DFT results

compound	space group	functional	remark	result	measured
ZnCrTiS4	No. 74	r2SCAN	-	number of electrons in occupied 3d states per Zn atom 10; occupied Zn 3d band center relative to the valence band maximum -7.68 eV; number of electrons in occupied 3d states per Cr atom 4.7; occupied Cr 3d band center relative to the valence band maximum -3.18 eV; number of electrons in occupied 3d states per Ti atom 2.6; occupied Ti 3d band center relative to the valence band maximum -2.87 eV	-
NbMoPt6	No. 25	r2SCAN	metallic, and in good metals electrons carry most of the heat	ratio of bulk to shear moduli (K/G) 2.79; v_l 4.76 km s⁻¹; transverse sound velocity 2.34 km s⁻¹; average elastic wave velocity v_m 2.63 km s⁻¹; T_D 315 K; minimum lattice thermal conductivity 0.85 W m⁻¹ K⁻¹	-
C20H20F6O4PS12	No. 2	r2SCAN+rVV10	-	energy width ΔE of the hyperbolic window 0.33 eV; mean interband ε″ (800–2500 nm) 0.38	-
Rb2ZnSi2O6	No. 20	r2SCAN	-	ΔE_f -2.57 eV atom⁻¹	-
Hf3Mn2Ga4	No. 12	r2SCAN	-	nearest-neighbour bond length d(Mn–Ga) 2.49 Å; nearest-neighbour bond length d(Hf–Ga) 2.82 Å	-
Rb3PbPu3Se8	No. 166	r2SCAN+rVV10	-	ΔE_f -1.52 eV atom⁻¹	-
ScHfPdCu	No. 216	r2SCAN	-	real dielectric function ε_1(633 nm) -4.9; imaginary permittivity ε″ at 633 nm 7.6	-
YTaO4	P21/c	HSE06	-	computed E_g^dir 5.52 eV; computed band-gap energy (incl. SOC) 5.37 eV; computed minimum vertical band gap in the presence of SOC 5.45 eV	YTaO4 (C2/c): band gap = 5.0 eV (transmittance); YTaO4 (phase not stated): optical gap = 5.0 eV (luminescence excitation spectrum)